Ti3V3C4 [No. 156] was studied in DFT-LDA (remark: doubtful), where its DOS within ~0.2 eV of E_F equals 0.684 states/eV per atom and its largest on-site spin moment equals 0.392 Bohr magnetons.

Ca2CdCuS4 [No. 123] was studied in DFT (PBE), where its DOS within ~0.2 eV of E_F equals 0.334 states/eV per atom.

La2AgGa [No. 123] (at 6 GPa) was studied in DFT (PBEsol), where its DOS within ~0.2 eV of E_F equals 0.848 states/eV per atom.

NbMoRu6 [No. 123] (+1% biaxial strain in the (001) plane) was studied in DFT (PBE), where its DOS within ~0.2 eV of E_F equals 1.090 states/eV per atom, its strain energy equals 3.396 meV per atom and its average in-plane normal stress (+ tensile, − compressive) equals 3.858 GPa.

Within DFT-LDA, BiSbO4 [P-4m2] (at 5 GPa) is found to have a DOS within ~0.2 eV of E_F of 0.215 states/eV per atom.

Within WC, MnCoNi2B2 [No. 42] is found to have a DOS within ~0.2 eV of E_F of 0.862 states/eV per atom, a spin polarization near the Fermi level of -1.19 % and a largest on-site spin moment of 2.007 Bohr magnetons.

Within DFT (PBE), TiTaW [No. 74] (-3.6% uniaxial strain along [001], other dimensions held) is found to have a DOS within ~0.2 eV of E_F of 0.886 states/eV per atom.

FeCo2 [No. 12] (+1.5% biaxial strain in the (001) plane) was studied in PW91, where its DOS within ~0.2 eV of E_F equals 0.945 states/eV per atom, its spin polarization near the Fermi level equals -67.84 % and its largest on-site spin moment equals 2.560 Bohr magnetons.

niobium carbide (NbC) [No. 187] (on the lattice of NbN) was studied in WC, where its DOS within ~0.2 eV of E_F equals 0.736 states/eV per atom and its average Fermi velocity equals 4.047 10⁵ m/s.

Within DFT (PBEsol), Ta2CuAl5 [No. 123] is found to have a DOS within ~0.2 eV of E_F of 0.516 states/eV per atom.

Ir3Ga [No. 194] was studied in DFT-LDA, where its DOS within ~0.2 eV of E_F equals 1.023 states/eV per atom.

Within PBE+D3(BJ), Ge2Si2C [R3m] (-1% biaxial strain in the (0001) plane) is found to have a DOS within ~0.2 eV of E_F of 0.164 states/eV per atom.

LiHgCl3 [No. 221] was studied in DFT (r2SCAN), where its DOS within ~0.2 eV of E_F equals 0.035 states/eV per atom.

A sheet of NbTe2 was studied in DFT-LDA, where its DOS within ~0.2 eV of E_F equals 1.141 states/eV per atom.

Hf3ZrC4 [Cmmm] (+3% uniaxial strain along [100]) was studied in rev-vdW-DF2, where its DOS within ~0.2 eV of E_F equals 0.140 states/eV per atom.

CaHfAg2Sn4 [No. 123] (-0.5% uniaxial strain along [110]) was studied in DFT (PBE), where its DOS within ~0.2 eV of E_F equals 0.415 states/eV per atom, its strain energy equals 0.158 meV per atom and its uniaxial stress (+ tensile, − compressive) equals -0.423 GPa.

MgLiSn [F-43m] (+2% uniaxial strain along [111]) was studied in DFT (PBEsol), where its DOS within ~0.2 eV of E_F equals 0.433 states/eV per atom, its average Fermi velocity equals 8.250 10⁵ m/s and its strain energy equals 0.957 meV per atom.

PdAuAg6 [No. 123] (-1.6% biaxial strain in the (001) plane) was studied in LAK, where its DOS within ~0.2 eV of E_F equals 0.231 states/eV per atom.

HfTaC2 [No. 166] (+0.8% uniaxial strain along [1-100]) was studied in DFT (PBEsol), where its DOS within ~0.2 eV of E_F equals 0.279 states/eV per atom and its average Fermi velocity equals 7.433 10⁵ m/s.

NbMo [No. 10] was studied in TPSS, where its DOS within ~0.2 eV of E_F equals 0.630 states/eV per atom.

Cs2AuInI6 [No. 123] was studied in DFT (PBE), where its DOS within ~0.2 eV of E_F equals 0.118 states/eV per atom.

Within SCAN, CPb3 [P-4m2] is found to have a DOS within ~0.2 eV of E_F of 0.517 states/eV per atom.

Within DFT (PBEsol), In2Ga2NSb3 [No. 160] is found to have a DOS within ~0.2 eV of E_F of 0.273 states/eV per atom.

hexagonal manganese arsenide was studied in SCAN, where its DOS within ~0.2 eV of E_F equals 0.435 states/eV per atom, its average Fermi velocity equals 5.556 10⁵ m/s, its spin polarization near the Fermi level equals 4.40 % and its largest on-site spin moment equals 3.579 Bohr magnetons. In the lab, it shows an ordered moment of 3.5 μB (NiAs type, powder, for Mn, 130 K, magnetic form factor extrapolated to zero scattering vector, neutron diffraction).

gallium antimonide (GaSb) [No. 119] was studied in DFT (PBE), where its DOS within ~0.2 eV of E_F equals 0.404 states/eV per atom, its average Fermi velocity equals 11.86 10⁵ m/s, its relative energy vs. the sphalerite-type polymorph equals 189.4 meV per atom, its isotropic shear modulus μ (Hill approximation) equals 19.60 GPa and its E_Hill equals 52.02 GPa. As measured, GaSb (F-43m) has a shear modulus of 34.2 GPa (isotropic average of measured elastic constants) and a Young's modulus of 85 GPa (polycrystal, 298 K).

Within r2SCAN+rVV10, BaCaCr2O6 [P4/mmm] (spins alternating (001) planes) is found to have a DOS within ~0.2 eV of E_F of 0.598 states/eV per atom and a largest on-site spin moment of 1.928 Bohr magnetons.

Within LAK, Au4NCl [I-4m2] (at 16 GPa) is found to have a DOS within ~0.2 eV of E_F of 0.134 states/eV per atom.

Within DFT-LDA, B4N3As [Imm2] (on the lattice of B4N3P) is found to have a DOS within ~0.2 eV of E_F of 0.050 states/eV per atom.

Co3Cu3Sn2 [No. 25] (+1.2% uniaxial strain along [100]) was studied in DFT (PBEsol), where its DOS within ~0.2 eV of E_F equals 0.944 states/eV per atom, its spin polarization near the Fermi level equals -46.43 %, its largest on-site spin moment equals 1.034 Bohr magnetons, its strain energy equals 1.098 meV per atom and its uniaxial stress (+ tensile, − compressive) equals 2.144 GPa.

Nb4BPTe2 [No. 164] was studied in vdW-DF-cx, where its DOS within ~0.2 eV of E_F equals 0.573 states/eV per atom.

TiHfCN [R3m] was studied in DFT-LDA, where its DOS within ~0.2 eV of E_F equals 0.299 states/eV per atom and its average Fermi velocity equals 6.606 10⁵ m/s.

Within MS2, Ru3SiGe4 [No. 156] is found to have a DOS within ~0.2 eV of E_F of 0.714 states/eV per atom.